Relaxed structures from a DFT study of Mn on Li's site in LiNbO3 (R3c)

They can include metastable forms and reference structures, such as a clean host or a free molecule. Learned potentials proposed many of the starting structures, and made any amorphous part.

A periodic cell (Li37MnNb38O114, charge +1, atomic moments summing to 4.8 μB), relaxed in r2SCAN:
190
Lattice="7.7065 10.3818 4.6279 12.8441 -1.4831 -4.6279 -5.1376 11.8649 -4.6279" pbc="T T T"
O 8.369 8.952 -7.721
O 6.14 10.526 -7.721
O 8.617 11.667 -7.722
Li 5.141 8.908 -6.957
Li 10.271 8.894 -6.955
Li 7.718 13.345 -6.955
Nb 10.29 5.929 -6.228
Nb 2.56 10.373 -6.228
Nb 7.708 10.383 -6.219
Nb 10.274 14.845 -6.228
O 12.159 3.042 -5.365
O 9.283 4.57 -5.359
O 6.813 5.751 -5.364
O 11.958 5.76 -5.356
O 4.455 7.474 -5.366
O 9.591 7.475 -5.374
O 1.579 9.012 -5.358
O 6.715 9.015 -5.376
O 11.853 9.019 -5.366
O -0.875 10.199 -5.364
O 4.248 10.207 -5.372
O 9.388 10.208 -5.374
O 1.887 11.924 -5.359
O 7.02 11.926 -5.376
O 12.166 11.924 -5.366
O 4.144 13.472 -5.366
O 9.284 13.466 -5.375
O 6.815 14.655 -5.365
O 11.953 14.654 -5.357
O 9.586 16.375 -5.358
O 11.839 17.907 -5.365
Li 10.277 2.979 -4.624
Li 2.571 7.412 -4.619
Li 7.708 7.413 -4.624
Li 12.85 7.419 -4.619
Li 0.011 11.86 -4.624
Li 5.136 11.868 -4.623
Li 10.281 11.868 -4.624
Li 7.705 16.317 -4.619
Li 12.837 16.31 -4.623
Nb 10.212 0.047 -3.932
Nb 7.711 4.452 -3.925
Nb 12.85 4.452 -3.917
Nb 0.002 8.894 -3.917
Nb 5.133 8.899 -3.925
Nb 10.28 8.894 -3.925
Nb 2.571 13.345 -3.925
Nb 12.842 13.35 -3.925
Nb -2.494 13.382 -3.932
Nb 7.711 13.354 -3.924
Nb 15.408 17.719 -3.932
Nb 10.273 17.8 -3.917
O 5.822 1.543 -3.052
O 10.963 1.548 -3.051
O 3.559 3.085 -3.05
O 8.7 3.087 -3.051
O 13.847 3.084 -3.051
O 6.028 4.27 -3.051
O 3.255 5.988 -3.051
O 8.392 5.989 -3.051
O 6.131 7.539 -3.055
O 11.269 7.534 -3.052
O -1.682 8.714 -3.052
O 3.46 8.721 -3.053
O 8.6 8.718 -3.057
O 13.739 8.721 -3.052
O 5.822 10.441 -3.056
O 10.959 10.438 -3.055
O -1.568 11.981 -3.052
O 3.562 11.986 -3.051
O 8.702 11.987 -3.056
O 13.84 11.983 -3.05
O 0.894 13.17 -3.051
O 6.034 13.168 -3.056
O 11.17 13.17 -3.051
O 16.306 13.167 -3.053
O 3.255 14.892 -3.05
O 8.395 14.89 -3.052
O 0.997 16.435 -3.053
O 6.13 16.435 -3.051
O 3.463 17.622 -3.051
O 13.73 17.615 -3.053
O 10.96 19.347 -3.051
O 8.573 -0.161 -3.044
O 11.171 4.27 -3.048
O 13.533 5.991 -3.047
O 0.993 7.534 -3.047
O 0.685 10.438 -3.048
O 16.102 10.437 -3.05
O -1.853 14.904 -3.043
O 13.53 14.888 -3.05
O 11.268 16.437 -3.047
O 16.405 16.402 -3.043
O 8.598 17.62 -3.048
Li 7.696 1.496 -2.296
Li 0.003 5.945 -2.309
Li 5.141 5.937 -2.311
Li 10.277 5.934 -2.31
Li 15.405 5.927 -2.309
Li 2.572 10.382 -2.31
Li 7.709 10.382 -2.314
Li 12.842 10.381 -2.311
Li 0.02 14.836 -2.296
Li 5.143 14.829 -2.311
Li 10.277 14.831 -2.309
Li 15.41 14.814 -2.296
Li 7.719 19.274 -2.309
Nb 0.023 3.021 -1.644
Nb 5.149 2.98 -1.625
Nb 10.279 2.969 -1.61
Nb 2.57 7.418 -1.61
Nb 7.706 7.418 -1.613
Nb 12.845 7.415 -1.611
Nb 17.926 7.408 -1.644
Nb 0.002 11.863 -1.61
Nb 5.142 11.866 -1.613
Nb 10.276 11.863 -1.613
Nb 15.399 11.868 -1.625
Nb 2.576 16.3 -1.625
Nb 7.709 16.314 -1.61
Nb 12.843 16.316 -1.61
Nb 5.176 20.719 -1.645
O 1.918 0.054 -0.767
O 19.548 10.531 -0.768
O 1.657 20.563 -0.765
O 4.152 1.602 -0.742
O 1.674 2.789 -0.73
O 6.812 2.79 -0.735
O 4.452 4.506 -0.74
O 9.589 4.509 -0.736
O 1.576 6.054 -0.735
O 6.712 6.052 -0.741
O 11.852 6.052 -0.739
O 4.244 7.235 -0.736
O 9.382 7.238 -0.736
O 14.521 7.237 -0.733
O 1.885 8.959 -0.739
O 7.023 8.959 -0.741
O 12.166 8.958 -0.739
O 17.302 8.957 -0.734
O 4.147 10.505 -0.737
O 9.283 10.502 -0.74
O 14.425 10.501 -0.739
O 1.681 11.691 -0.735
O 6.817 11.688 -0.739
O 11.955 11.685 -0.739
O 17.089 11.695 -0.739
O 4.456 13.41 -0.741
O 9.595 13.405 -0.737
O 14.731 13.404 -0.737
O 11.853 14.948 -0.736
O 1.58 14.954 -0.736
O 6.713 14.955 -0.738
O 4.246 16.141 -0.738
O 9.385 16.137 -0.736
O 1.882 17.852 -0.742
O 7.026 17.857 -0.735
O 4.145 19.404 -0.734
Li 2.57 4.461 0.007
Li 7.704 4.452 0.003
Li 5.14 8.899 -0.007
Li 10.278 8.9 -0.007
Li 15.407 8.894 0.006
Li 7.708 13.35 -0.007
Li 12.846 13.344 0.003
Li 2.575 13.352 0.003
Li 5.149 17.794 0.006
Nb 5.138 5.931 0.698
Nb 10.272 5.919 0.69
Nb 2.561 10.393 0.691
Nb 7.708 10.383 0.696
Nb 12.85 10.381 0.697
Nb 5.138 14.835 0.698
Nb 10.291 14.835 0.69
O 3.462 5.754 1.581
O 5.817 7.473 1.57
O 10.972 7.469 1.569
O 3.553 9.012 1.569
O 8.699 9.021 1.581
O 13.838 9.018 1.581
O 6.033 10.202 1.58
O 11.173 10.196 1.567
O 8.392 11.92 1.582
O 6.135 13.475 1.569
O 8.598 14.664 1.568
O 5.824 16.372 1.582
Li 7.702 7.424 2.3
Li 5.152 11.869 2.3
Li 10.278 11.853 2.295
Mn 7.709 10.384 4.589

A periodic cell (Li37MnNb38O114, charge +3, atomic moments summing to 2.9 μB), relaxed in r2SCAN:
190
Lattice="7.7065 10.3818 4.6279 12.8441 -1.4831 -4.6279 -5.1376 11.8649 -4.6279" pbc="T T T"
Mn 7.706 10.382 -9.075
O 8.344 9.05 -7.85
O 6.234 10.496 -7.85
O 8.541 11.601 -7.85
Li 5.136 8.9 -6.986
Li 10.275 8.898 -6.987
Li 7.708 13.349 -6.985
Nb 10.298 5.942 -6.24
Nb 2.565 10.358 -6.24
Nb 7.706 10.382 -6.18
Nb 10.256 14.847 -6.24
O 12.162 2.984 -5.37
O 9.274 4.584 -5.382
O 6.807 5.744 -5.381
O 11.955 5.747 -5.364
O 4.454 7.476 -5.386
O 9.584 7.494 -5.408
O 1.566 9.021 -5.364
O 6.725 8.998 -5.407
O 11.85 9.019 -5.386
O -0.93 10.224 -5.37
O 4.266 10.201 -5.408
O 9.396 10.225 -5.406
O 1.9 11.924 -5.382
O 6.998 11.925 -5.407
O 12.174 11.924 -5.381
O 4.137 13.481 -5.382
O 9.269 13.453 -5.408
O 11.944 14.641 -5.381
O 6.815 14.654 -5.386
O 9.597 16.381 -5.364
O 11.886 17.941 -5.37
Li 10.277 3.004 -4.655
Li 0.03 11.847 -4.655
Li 12.812 16.299 -4.655
Li 2.565 7.414 -4.633
Li 7.71 7.401 -4.637
Li 12.848 7.415 -4.633
Li 5.123 11.871 -4.638
Li 10.287 11.876 -4.638
Li 7.706 16.32 -4.633
Nb 10.192 0.101 -4.017
Nb -2.441 13.37 -4.017
Nb 15.367 17.675 -4.017
Nb 12.855 4.448 -3.925
Nb 7.725 4.454 -3.947
Nb -0.008 8.89 -3.925
Nb 5.118 8.894 -3.935
Nb 10.288 8.885 -3.935
Nb 2.562 13.33 -3.947
Nb 7.711 13.368 -3.935
Nb 12.83 13.363 -3.947
Nb 10.271 17.809 -3.925
O 8.629 -0.168 -3.054
O 5.816 1.538 -3.063
O 10.973 1.533 -3.081
O 3.56 3.094 -3.073
O 8.704 3.079 -3.079
O 13.852 3.073 -3.07
O 6.025 4.262 -3.056
O 11.168 4.262 -3.071
O 3.247 5.991 -3.061
O 8.39 5.986 -3.068
O 13.531 5.98 -3.051
O 0.982 7.539 -3.051
O 6.13 7.54 -3.077
O 11.276 7.53 -3.062
O -1.698 8.715 -3.07
O 3.451 8.717 -3.062
O 8.601 8.717 -3.083
O 13.738 8.716 -3.062
O 0.675 10.444 -3.071
O 5.817 10.44 -3.083
O 10.957 10.439 -3.077
O 16.092 10.436 -3.073
O -1.59 11.978 -3.081
O 3.557 11.988 -3.068
O 8.701 11.99 -3.083
O 13.847 11.987 -3.056
O 0.883 13.17 -3.079
O 6.032 13.169 -3.078
O 11.171 13.173 -3.068
O 16.311 13.167 -3.063
O -1.891 14.858 -3.054
O 3.246 14.898 -3.056
O 8.392 14.9 -3.062
O 13.532 14.897 -3.079
O 0.992 16.442 -3.063
O 6.133 16.44 -3.062
O 11.276 16.441 -3.071
O 16.382 16.456 -3.054
O 3.466 17.618 -3.073
O 8.605 17.628 -3.052
O 13.736 17.636 -3.081
O 10.964 19.36 -3.07
Li 7.697 1.492 -2.309
Li -0.004 5.937 -2.325
Li 5.14 5.946 -2.324
Li 10.279 5.933 -2.331
Li 15.412 5.928 -2.325
Li 2.567 10.38 -2.331
Li 7.706 10.382 -2.342
Li 12.832 10.378 -2.324
Li 0.013 14.836 -2.308
Li 5.148 14.824 -2.325
Li 10.274 14.835 -2.331
Li 15.41 14.819 -2.308
Li 7.712 19.283 -2.325
Nb 0.045 3.002 -1.678
Nb 5.158 3.008 -1.662
Nb 17.929 7.437 -1.678
Nb 15.367 11.863 -1.662
Nb 2.594 16.276 -1.662
Nb 5.145 20.708 -1.679
Nb 10.278 2.969 -1.627
Nb 2.566 7.41 -1.615
Nb 7.705 7.423 -1.632
Nb 12.851 7.416 -1.615
Nb 0.001 11.861 -1.627
Nb 5.144 11.863 -1.632
Nb 10.27 11.861 -1.632
Nb 7.702 16.321 -1.615
Nb 12.84 16.316 -1.627
O 4.107 1.562 -0.792
O 1.686 2.785 -0.77
O 1.561 6.048 -0.753
O 6.701 6.063 -0.753
O 9.381 7.233 -0.754
O 14.533 7.228 -0.753
O 7.022 8.962 -0.768
O 17.297 8.969 -0.771
O 4.14 10.508 -0.754
O 9.279 10.5 -0.768
O 6.818 11.687 -0.768
O 11.95 11.672 -0.752
O 17.145 11.677 -0.791
O 4.468 13.413 -0.753
O 9.598 13.408 -0.754
O 1.867 17.91 -0.791
O 7.025 17.872 -0.753
O 4.135 19.395 -0.771
O 6.794 2.786 -0.749
O 4.449 4.492 -0.737
O 9.589 4.51 -0.749
O 11.853 6.055 -0.744
O 4.239 7.236 -0.734
O 1.885 8.955 -0.744
O 12.166 8.954 -0.735
O 14.437 10.507 -0.736
O 1.679 11.689 -0.749
O 14.742 13.391 -0.749
O 11.851 14.949 -0.749
O 1.583 14.971 -0.749
O 6.714 14.959 -0.735
O 4.233 16.15 -0.736
O 9.38 16.138 -0.743
Li 2.561 4.472 -0.008
Li 7.694 4.459 -0.023
Li 5.144 8.909 -0.039
Li 10.264 8.901 -0.039
Li 15.399 8.883 -0.008
Li 7.711 13.339 -0.039
Li 12.843 13.335 -0.024
Li 2.582 13.355 -0.024
Li 5.159 17.795 -0.008
Nb 5.144 5.945 0.698
Nb 10.272 5.913 0.667
Nb 2.552 10.395 0.667
Nb 7.706 10.382 0.669
Nb 12.83 10.382 0.698
Nb 5.144 14.819 0.698
Nb 10.294 14.839 0.666
O 8.697 9.012 1.534
O 6.023 10.209 1.534
O 8.398 11.926 1.534
O 3.466 5.741 1.572
O 5.839 7.481 1.592
O 10.948 7.479 1.577
O 3.571 9.027 1.577
O 13.846 9.031 1.572
O 11.152 10.216 1.592
O 6.127 13.45 1.592
O 8.6 14.642 1.577
O 5.807 16.375 1.573
Li 7.738 7.41 2.209
Li 5.115 11.841 2.206
Li 10.267 11.896 2.205
O 6.872 8.929 3.907
O 9.383 10.386 3.908
O 6.865 11.832 3.907

A periodic cell (Li37MnNb38O114, charge +5, atomic moments summing to 1.1 μB), relaxed in r2SCAN:
190
Lattice="7.7065 10.3818 4.6279 12.8441 -1.4831 -4.6279 -5.1376 11.8649 -4.6279" pbc="T T T"
Mn 7.735 10.408 -9.126
O 8.325 9.066 -7.861
O 8.546 11.598 -7.855
O 6.257 10.512 -7.85
Li 5.129 8.911 -6.966
Li 10.269 8.891 -6.972
Li 7.721 13.348 -6.971
Nb 10.301 5.936 -6.221
Nb 2.567 10.36 -6.223
Nb 7.704 10.382 -6.181
Nb 10.257 14.852 -6.217
O 9.271 4.579 -5.36
O 6.804 5.74 -5.365
O 4.451 7.476 -5.371
O 9.582 7.491 -5.396
O 1.563 9.026 -5.351
O 6.717 9.003 -5.401
O 11.849 9.017 -5.376
O -0.939 10.231 -5.353
O 4.267 10.203 -5.392
O 9.397 10.215 -5.406
O 1.899 11.93 -5.364
O 7.007 11.932 -5.402
O 12.173 11.924 -5.365
O 4.138 13.479 -5.364
O 9.272 13.452 -5.394
O 11.95 14.641 -5.356
O 6.815 14.656 -5.37
O 11.89 17.932 -5.356
O 12.153 2.973 -5.339
O 11.955 5.74 -5.348
O 9.597 16.383 -5.35
Li 10.27 3.004 -4.66
Li 0.026 11.844 -4.661
Li 12.817 16.296 -4.658
Li 2.559 7.424 -4.617
Li 7.704 7.407 -4.626
Li 12.833 7.404 -4.62
Li 5.134 11.867 -4.618
Li 10.279 11.866 -4.62
Li 7.722 16.316 -4.617
Nb 10.173 0.088 -4.005
Nb -2.422 13.431 -3.989
Nb 15.395 17.646 -3.988
Nb 7.731 4.448 -3.93
Nb 12.851 4.443 -3.909
Nb -0.012 8.893 -3.911
Nb 5.121 8.897 -3.922
Nb 10.279 8.887 -3.926
Nb 2.552 13.321 -3.929
Nb 7.713 13.359 -3.922
Nb 12.823 13.371 -3.924
Nb 10.277 17.807 -3.912
O 10.981 1.527 -3.064
O 3.566 3.1 -3.06
O 8.701 3.07 -3.068
O 13.869 3.075 -3.058
O 11.165 4.256 -3.058
O 6.134 7.543 -3.065
O 11.27 7.534 -3.052
O -1.706 8.703 -3.062
O 8.598 8.715 -3.064
O 13.722 8.726 -3.051
O 5.816 10.441 -3.058
O 10.943 10.44 -3.063
O 16.088 10.425 -3.06
O 0.665 10.452 -3.065
O -1.614 11.977 -3.073
O 8.701 11.987 -3.06
O 0.872 13.177 -3.067
O 6.035 13.158 -3.063
O 13.538 14.901 -3.065
O 6.131 16.423 -3.054
O 11.282 16.442 -3.061
O 3.477 17.612 -3.06
O 13.739 17.656 -3.069
O 10.953 19.369 -3.059
O 8.625 -0.154 -3.03
O 5.801 1.531 -3.046
O 6.024 4.26 -3.036
O 3.248 5.994 -3.046
O 8.389 5.982 -3.046
O 13.517 5.983 -3.042
O 0.982 7.545 -3.042
O 3.455 8.718 -3.05
O 3.551 11.992 -3.043
O 13.85 11.984 -3.039
O 11.173 13.175 -3.039
O 16.322 13.154 -3.041
O -1.848 14.877 -3.02
O 3.245 14.9 -3.04
O 8.391 14.892 -3.048
O 16.378 16.423 -3.029
O 0.997 16.46 -3.043
O 8.612 17.614 -3.042
Li 10.285 5.932 -2.365
Li 2.561 10.376 -2.353
Li 7.678 1.496 -2.28
Li 15.34 5.9 -2.328
Li 0.012 5.982 -2.323
Li 5.151 5.968 -2.314
Li 7.708 10.379 -2.335
Li 12.798 10.385 -2.317
Li 5.157 14.789 -2.311
Li 10.271 14.837 -2.347
Li 15.411 14.792 -2.276
Li 0.037 14.853 -2.267
Li 7.775 19.233 -2.324
Nb 17.778 7.432 -1.78
Nb 5.231 20.603 -1.803
Nb 0.077 3.07 -1.715
Nb 15.352 11.855 -1.654
Nb 2.61 16.261 -1.65
Nb 10.298 2.917 -1.641
Nb 5.161 3.024 -1.65
Nb 2.563 7.417 -1.602
Nb 7.706 7.413 -1.622
Nb 12.842 7.414 -1.603
Nb -0.048 11.867 -1.639
Nb 5.144 11.861 -1.615
Nb 10.263 11.856 -1.612
Nb 7.706 16.314 -1.602
Nb 12.855 16.34 -1.626
O 4.084 1.562 -0.786
O 9.574 4.49 -0.751
O 17.153 11.647 -0.79
O 1.663 11.705 -0.75
O 1.893 17.937 -0.79
O 1.681 2.771 -0.731
O 6.79 2.779 -0.737
O 4.446 4.494 -0.708
O 11.854 6.045 -0.736
O 1.554 6.051 -0.746
O 6.694 6.063 -0.739
O 4.234 7.238 -0.717
O 9.379 7.23 -0.737
O 14.53 7.224 -0.748
O 12.158 8.948 -0.717
O 17.309 8.946 -0.734
O 1.869 8.959 -0.74
O 7.02 8.961 -0.749
O 4.134 10.51 -0.74
O 9.271 10.497 -0.736
O 14.431 10.499 -0.708
O 6.819 11.686 -0.728
O 11.948 11.665 -0.739
O 4.473 13.415 -0.739
O 9.59 13.399 -0.727
O 14.748 13.384 -0.734
O 1.582 14.981 -0.732
O 6.716 14.959 -0.718
O 11.857 14.954 -0.74
O 9.379 16.14 -0.726
O 4.239 16.152 -0.708
O 7.027 17.874 -0.749
O 4.107 19.465 -0.735
Li 5.131 8.918 -0.117
Li 10.25 8.889 -0.134
Li 7.713 13.346 -0.098
Li 7.66 4.442 -0.03
Li 2.558 4.515 0.007
Li 15.369 8.86 0.013
Li 12.856 13.322 -0.031
Li 2.583 13.377 -0.028
Li 5.188 17.785 0.013
Nb 10.242 5.803 0.606
Nb 2.479 10.458 0.619
Nb 10.351 14.855 0.645
Nb 5.141 5.947 0.715
Nb 7.682 10.357 0.684
Nb 12.835 10.383 0.705
Nb 5.149 14.816 0.717
O 5.999 10.21 1.545
O 3.465 5.748 1.591
O 10.978 7.43 1.576
O 5.845 7.495 1.621
O 3.504 9.01 1.562
O 8.661 8.978 1.568
O 13.84 9.032 1.589
O 11.128 10.217 1.616
O 8.417 11.879 1.61
O 6.14 13.438 1.616
O 8.618 14.643 1.592
O 5.814 16.368 1.592
Li 7.721 7.348 2.193
Li 5.104 11.869 2.204
Li 10.312 11.914 2.195
O 6.869 9.032 3.934
O 9.274 10.379 3.906
O 6.898 11.781 3.913

A periodic cell (Li37MnNb38O114, charge -2, atomic moments summing to 3.8 μB), relaxed in r2SCAN:
190
Lattice="7.7065 10.3818 4.6279 12.8441 -1.4831 -4.6279 -5.1376 11.8649 -4.6279" pbc="T T T"
O 8.326 8.939 -7.681
O 6.128 10.515 -7.71
O 8.627 11.64 -7.68
Li 5.158 8.891 -6.977
Li 10.257 8.875 -6.976
Li 7.72 13.307 -6.979
Nb 10.301 5.917 -6.255
Nb 2.575 10.367 -6.257
Nb 7.735 10.372 -6.254
Nb 10.288 14.823 -6.263
O 12.157 3.039 -5.372
O 9.301 4.556 -5.367
O 6.837 5.75 -5.381
O 11.97 5.759 -5.374
O 4.446 7.467 -5.36
O 9.59 7.456 -5.384
O 1.593 8.992 -5.377
O 6.706 9.015 -5.366
O 11.865 8.986 -5.359
O -0.849 10.185 -5.376
O 4.25 10.207 -5.38
O 9.397 10.19 -5.36
O 1.877 11.898 -5.369
O 7.017 11.919 -5.381
O 12.156 11.904 -5.382
O 4.151 13.453 -5.373
O 9.297 13.454 -5.381
O 6.828 14.65 -5.373
O 11.957 14.654 -5.364
O 9.59 16.355 -5.377
O 11.83 17.9 -5.383
Li 10.296 2.96 -4.641
Li 2.577 7.402 -4.632
Li 7.712 7.414 -4.644
Li 12.863 7.394 -4.624
Li 0.026 11.839 -4.622
Li 5.149 11.857 -4.643
Li 10.289 11.857 -4.636
Li 7.724 16.304 -4.631
Li 12.83 16.318 -4.635
Nb 10.229 0.014 -3.969
Nb 12.849 4.413 -3.958
Nb 5.147 8.883 -3.956
Nb 10.299 8.878 -3.956
Nb 2.577 13.337 -3.958
Nb 7.716 13.328 -3.954
Nb 12.874 13.347 -3.959
Nb -2.486 13.362 -3.985
Nb 15.428 17.687 -3.991
Nb 10.3 17.789 -3.961
Nb 7.724 4.44 -3.948
Nb 0.017 8.881 -3.943
O 8.566 -0.167 -3.054
O 5.838 1.533 -3.075
O 3.572 3.063 -3.063
O 8.699 3.07 -3.068
O 13.838 3.065 -3.059
O 6.037 4.272 -3.074
O 11.169 4.268 -3.051
O 3.273 5.992 -3.066
O 13.518 5.976 -3.056
O 0.999 7.513 -3.064
O 6.137 7.525 -3.066
O -1.671 8.704 -3.069
O 3.462 8.723 -3.064
O 8.606 8.7 -3.057
O 13.745 8.715 -3.06
O 0.703 10.414 -3.061
O 5.826 10.429 -3.059
O 10.962 10.418 -3.053
O 16.12 10.429 -3.069
O -1.56 11.942 -3.051
O 3.574 11.969 -3.073
O 8.707 11.967 -3.071
O 13.844 11.958 -3.07
O 0.905 13.151 -3.058
O 6.039 13.16 -3.068
O 11.18 13.156 -3.08
O 16.304 13.163 -3.071
O -1.853 14.893 -3.054
O 3.268 14.864 -3.053
O 8.405 14.862 -3.06
O 0.995 16.405 -3.073
O 6.138 16.398 -3.067
O 11.271 16.418 -3.065
O 16.42 16.384 -3.057
O 8.613 17.59 -3.062
O 13.712 17.605 -3.063
O 10.962 19.333 -3.063
O 10.951 1.531 -3.047
O 8.403 5.967 -3.049
O 11.264 7.507 -3.05
O 13.55 14.863 -3.046
O 3.45 17.606 -3.047
Li 7.705 1.481 -2.309
Li 0.018 5.923 -2.322
Li 5.153 5.928 -2.323
Li 10.283 5.912 -2.314
Li 15.406 5.911 -2.332
Li 2.581 10.374 -2.326
Li 7.715 10.368 -2.34
Li 12.848 10.367 -2.327
Li 0.021 14.816 -2.313
Li 5.155 14.809 -2.322
Li 10.297 14.82 -2.333
Li 15.426 14.806 -2.306
Li 7.734 19.242 -2.332
Nb 0.047 3.007 -1.7
Nb 5.146 2.962 -1.663
Nb 17.939 7.42 -1.691
Nb 15.408 11.865 -1.655
Nb 2.594 16.301 -1.668
Nb 12.877 16.342 -1.656
Nb 5.214 20.714 -1.688
Nb 10.299 2.945 -1.646
Nb 2.585 7.406 -1.634
Nb 7.724 7.412 -1.646
Nb 12.851 7.395 -1.648
Nb -0.023 11.854 -1.649
Nb 5.147 11.852 -1.64
Nb 10.3 11.862 -1.643
Nb 7.715 16.308 -1.649
O 1.926 0.057 -0.767
O 6.833 2.768 -0.758
O 4.452 4.489 -0.758
O 6.705 6.042 -0.755
O 4.257 7.234 -0.753
O 1.891 8.944 -0.754
O 12.164 8.943 -0.751
O 4.157 10.49 -0.753
O 14.438 10.481 -0.761
O 6.825 11.682 -0.76
O 11.978 11.682 -0.766
O 17.086 11.693 -0.751
O 4.456 13.396 -0.754
O 9.6 13.394 -0.751
O 14.731 13.4 -0.762
O 1.565 14.932 -0.759
O 11.864 14.945 -0.763
O 4.256 16.14 -0.752
O 7.029 17.841 -0.752
O 1.656 20.557 -0.781
O 4.189 1.581 -0.725
O 1.666 2.76 -0.712
O 9.574 4.479 -0.741
O 1.593 6.048 -0.741
O 11.86 6.048 -0.723
O 9.388 7.226 -0.739
O 14.519 7.222 -0.742
O 7.014 8.941 -0.741
O 17.28 8.933 -0.725
O 9.3 10.515 -0.731
O 19.535 10.528 -0.744
O 1.68 11.664 -0.746
O 6.718 14.939 -0.747
O 9.379 16.119 -0.741
O 1.863 17.822 -0.728
O 4.139 19.445 -0.7
Li 2.578 4.441 -0.005
Li 7.698 4.435 -0.026
Li 5.139 8.884 -0.024
Li 10.29 8.886 -0.029
Li 15.405 8.875 -0.005
Li 2.57 13.344 -0.031
Li 7.72 13.34 -0.025
Li 12.857 13.346 -0.024
Li 5.163 17.796 -0.015
Nb 10.276 5.873 0.645
Nb 10.332 14.837 0.64
Nb 5.152 5.908 0.671
Nb 7.713 10.345 0.654
Nb 2.557 10.402 0.658
Nb 12.867 10.364 0.66
Nb 5.149 14.826 0.665
O 3.551 9.004 1.546
O 3.462 5.743 1.558
O 5.822 7.44 1.569
O 10.938 7.416 1.618
O 8.713 9.014 1.565
O 13.837 8.997 1.563
O 6.021 10.195 1.578
O 11.188 10.193 1.557
O 8.35 11.896 1.611
O 6.128 13.469 1.562
O 8.637 14.644 1.582
O 5.835 16.357 1.573
Li 7.709 7.41 2.288
Li 10.271 11.834 2.288
Li 5.168 11.865 2.291
Mn 7.724 10.371 4.581
